DFT results

Q: What does HSE06 give for AcTh2NbO8 (space group I-42m)?
A: The calculated least direct gap is 5.42 eV.

Task: estimate the r2SCAN result for ZrIrSb (space group F-43m).
Answer: calculated least direct gap 2.05 eV
Measurements on it find a smallest direct gap of 1.9 eV (powder, diffuse reflectance).

Task: estimate the HSE06 result for Cd3GaS4Cl (space group I-4).
Answer: calculated least direct gap 2.32 eV

Task: estimate the HSE06 result for Cd$_6$SnO$_8$ (space group Fm-3m, cubic).
Answer: calculated least direct gap 1.44 eV, density 7.44 g/cm³ and energy above competing phases 14 meV/atom